{"compound": "Mn3Pd4In", "space_group": "I4/mmm", "method": "PBEsol", "remark": "not the ground state", "unit-cell parameter a [Å]": 4.119, "c [Å]": 14.14, "crystallographic density D_x [g cm⁻³]": 9.764, "⟨d_NN⟩ [Å]": 2.687}
{"compound": "Co6AlGa", "space_group": "P4/mmm", "system": "-0.75% biaxial strain in the (110) plane", "method": "CHGNet 0.3.0 (machine-learned potential)", "remark": "doubtful: it relaxed to a cell whose proportions differ from the given one's by over 8%", "total energy per atom referenced to zero strain [meV/atom]": 1.148, "average in-plane stress (σ_xx + σ_yy)/2 (tensile > 0) [GPa]": -2.177}
{"compound": "Sr2NiWO6", "space_group": "I4/m", "experimental value": "ordered moment 1.9 μB (tetragonal B-site ordered double perovskite, for Ni, 1.5 K, neutron powder diffraction)", "method": "r2SCAN", "largest local spin magnetic moment μ_spin [μ_B]": 1.687}
{"compound": "TaNb2WC4", "space_group": "R3m", "system": "R3m order with 10% unlike pairs", "method": "HSE06", "near-Fermi-level density of states (DOS, window half-width ≈ 0.4 eV) [states/eV per atom]": 0.309}